[DFT (LDA)] cubic perovskite barium zirconate: average volume per atom = 14 Å3/atom; vs experiment: volume 14.73 Å³/atom (diffraction)
[DFT-PBEsol] ordered Sn₀.₅Si₀.₅O₂ in No. 20: average volume per atom = 16 Å3/atom
[PET-OMat-S (machine-learned potential)] Al₃SrLiP₄ in No. 215: average volume per atom = 23 Å3/atom
[SCAN] CaMgSe2 in P4/mmm: average volume per atom = 24 Å3/atom